[TASK] wolframite-type NiMoO4: maximum local spin moment = 1.722 Bohr magnetons; vs measured: NiMoO4 (C2/m): ordered moment 1.45 μB (for Ni, 1.5 K, neutron powder diffraction)
[PET-OMAD-S+D3(BJ) (machine-learned potential)] C7H3F2N (P2_1/m, No. 11), pressure: 4 GPa (remark: without LO-TO splitting): highest optical phonon frequency at Γ = 3176 cm-1
[r²SCAN] ZrRh (Cmmm, No. 65): average DOS within approximately ±0.2 eV of the Fermi level = 0.848 states/eV per atom, mean carrier speed at the Fermi energy = 4.626 10⁵ m/s
[r²SCAN] LiTaS3 (R3c, No. 161): calculated energy gap = 1.21 eV
[GFN1-xTB (tight binding)] TiSSe (I2_12_12_1, No. 24), +1% uniaxial deformation along [010] (remark: doubtful: it relaxed to a cell whose proportions differ from the given one's by over 8%): effective mass of electrons = 2.92 m_e
[SCAN+rVV10] Nb5Mn4Rh (P4/mmm, No. 123): volume = 14.4 Å^3/atom
[AFQMC] LiCdBN2 (I-4m2): cohesive energy = 4.184 eV per atom
[LDA+U] Cu2MoO4 (Fd-3m, No. 227) (remark: doubtful): effective mass of electrons = 2.86 m_e
[HISS] TiMoFe2As4 (Pm), on the lattice of CrMoFe2As4: average DOS within approximately ±0.2 eV of the Fermi level = 0.156 states/eV per atom, spin polarisation near the Fermi level = 35.51 %, maximum local spin moment = 3.188 Bohr magnetons
[r²SCAN+SOC] ZrTiMo2Si2 (Pmn2_1, No. 31): average DOS within approximately ±0.4 eV of the Fermi level = 0.465 states/eV per atom
[PBEsol] Rh3Pt2 (R-3m, No. 166): average DOS within approximately ±0.2 eV of the Fermi level = 1.455 states/eV per atom
[r²SCAN] ZrCrSi4C6 (Pmm2, No. 25): magnetization M = 0.15 μ_B/atom